At the DFT-LDA level, ZrGe5P8 in I-4 shows a density of states within about 0.4 eV of the Fermi level of 0.296 states/eV per atom. At the DFT (PBEsol) level, cubic Cs2NpCl6 in No. 225 shows a largest spin moment on one atom of 2.876 μB, a shear modulus (Hill average) of 4.77 GPa, a Young's modulus (Hill average) of 12.38 GPa, an elastic constant C44 of 6.30 GPa, a Poisson's ratio (Hill average) of 0.297 and a longitudinal speed of sound in a polycrystal of 2.010 km/s. According to DFT (r2SCAN), monoclinic Ge6Se5Te in No. 12 has a volume of 23 Å³ per atom. At the HSE12 level, tetragonal CoPtMn2 in No. 119 shows a largest spin moment on one atom of 4.285 μB. According to DFT (PBEsol), Al6NP4As in P3m1 (at 2 GPa) has a median energy of the optical transitions of 4.765 eV. At the PBEsol+SOC level, monoclinic Ir4Mn in No. 12 (at 4 GPa) shows a density of states within about 0.4 eV of the Fermi level of 0.950 states/eV per atom, a largest spin moment on one atom of 2.122 μB and a largest orbital moment on one atom, in size of 0.091 μB. According to PET-MAD-S 1.6 (machine-learned potential), tetragonal BaRh2Sb2 in No. 139 has a bulk modulus of 54 GPa. At the DFT (PBEsol) level, Cs4Ca2Cl4IBr3 in Amm2 (+0.5% uniaxial strain along [010]) shows an energy relative to the unstrained cell of 0.061 meV/atom and a uniaxial stress, positive in tension of 0.141 GPa. According to WC, PuIn2 in Fd-3m has a spin polarisation near the Fermi level of 81.33 % and a largest spin moment on one atom of 5.207 μB. According to hybrid DFT (HSE06), monoclinic Ta2Ru in No. 12 (+1.2% uniaxial strain along [100]) has a density of states within about 0.2 eV of the Fermi level of 0.480 states/eV per atom, an energy relative to the unstrained cell of 1.759 meV/atom and a uniaxial stress, positive in tension of 2.746 GPa. At the DFT (r2SCAN) level, monoclinic Sc2Nb2Fe2SiGe3 in No. 8 (+1.5% biaxial strain in the (100) plane) shows a lattice constant a of 9.904 Å, a lattice constant b of 3.870 Å, a lattice constant c of 9.564 Å, a density of 6.533 g/cm³, a mean distance to the nearest neighbour of 2.457 Å and a shortest distance from Si to its first shell of neighbours of 2.243 Å. According to PET-OMat-S (machine-learned potential), orthorhombic Cs2MgSi in No. 63 has a volume of 43 Å³ per atom. At the DFT (PBEsol) level, Sc3Pd2Ag in P4/mmm shows a volume of 18 Å³ per atom. At the DFT (PBEsol) level, ScAgS2O8 in C2/m shows a median energy of the optical transitions of 9.804 eV. According to EAM (force field), L12 Ni3Fe in No. 221 (+3% biaxial strain in the (111) plane) has an energy relative to the unstrained cell of 29.57 meV/atom and a mean in-plane stress, positive in tension of 12.66 GPa. At the DFT (PBEsol) level, monoclinic Mg3Sn2Se2Te3 in No. 12 shows a formation energy of -0.7 eV per atom. At the hybrid DFT (HSE06) level, monoclinic In2PbCl2Br2 in No. 12 shows a calculated smallest direct gap of 2.379 eV. At the vdW-DF-C09 level, monoclinic Ag8In2Sb in No. 12 shows a density of states within about 0.4 eV of the Fermi level of 0.282 states/eV per atom. According to PET-MAD-S 1.6 (machine-learned potential), ScPd6In2 in P-62m has a volume of 17 Å³ per atom. According to PBEsol+D3(BJ), tetragonal AgAl3As2Se2 in No. 115 (remark: doubtful: it includes the strain energy of another functional's geometry) has a formation energy of -0.4 eV per atom. According to SCAN+rVV10, monoclinic PdSnSe4 in No. 14 has a volume of 24 Å³ per atom. At the DFT (r2SCAN) level, hexagonal Ti3VAl2N2 in No. 187 shows a calculated band gap of 0.0 eV. At the rMS-RPBEl level, monoclinic Au2HgSiSe3Te in No. 8 (on the lattice of Ag2HgSiSe3Te) shows a calculated band gap of 0.0 eV. According to hybrid DFT (HSE06), hexagonal TiB2 (titanium diboride) in No. 191 (on the lattice of CrB2) has an elastic constant C33 of 603.8 GPa, an elastic constant C44 of 336.1 GPa, a Poisson's ratio (Hill average) of 0.133, a longitudinal speed of sound in a polycrystal of 12.61 km/s, a transverse speed of sound in a polycrystal of 8.205 km/s and an elastic Debye temperature of 1342 K. When unstrained TiB2 (P6/mmm) is measured, the C33 is 439.3 GPa (single crystal), the C44 is 262.6 GPa (single crystal, 300 K), the Poisson's ratio is 0.11 (polycrystal), the longitudinal speed of sound is 11.3 km/s (ceramic, elastic shock wave velocity), the transverse speed of sound is 7.31 km/s (typical polycrystalline ceramic, density 4.48 g/cm3) and the Debye temperature is 842 K. According to r2SCAN+D3(BJ)-ATM, hexagonal Ti4SnSiC2 in No. 187 (+0.5% uniaxial strain along [11-20]) has a density of states within about 0.2 eV of the Fermi level of 0.390 states/eV per atom, an energy relative to the unstrained cell of 0.260 meV/atom and a uniaxial stress, positive in tension of 1.294 GPa. At the PET-MAD-S 1.6 (machine-learned potential) level, monoclinic Ga5AlN2Sb4 in No. 5 shows a lowest optical phonon at the zone centre (negative if imaginary) of 56.44 cm⁻¹. According to DFT (PBEsol), tetragonal TiCoIrAl in No. 93 (on the lattice of TiCoNiAl) has a transverse speed of sound in a polycrystal of 2.836 km/s and an elastic Debye temperature of 412.4 K. According to CHGNet 0.3.0 (machine-learned potential), rhombohedral Sc6TeO12 in No. 148 (at 8 GPa) has a volume of 11 Å³ per atom. According to rSCAN, hexagonal Nb3MoN4 in No. 187 has a density of states within about 0.2 eV of the Fermi level of 0.269 states/eV per atom. At the v2-sregTM level, delta′-dititanium nitride (+1.5% biaxial strain in the (110) plane) shows a density of states within about 0.2 eV of the Fermi level of 0.428 states/eV per atom. According to optPBE-vdW, CePtIn2 in Cmcm has a magnetic moment of 0.2 μB per atom. According to BEEF-vdW, orthorhombic NbRuCoPt in No. 47 (+1.5% biaxial strain in the (001) plane) has a density of states within about 0.2 eV of the Fermi level of 0.852 states/eV per atom, a mean Fermi velocity of 3.343 10⁵ m/s, an energy relative to the unstrained cell of 8.054 meV/atom and a mean in-plane stress, positive in tension of 5.865 GPa.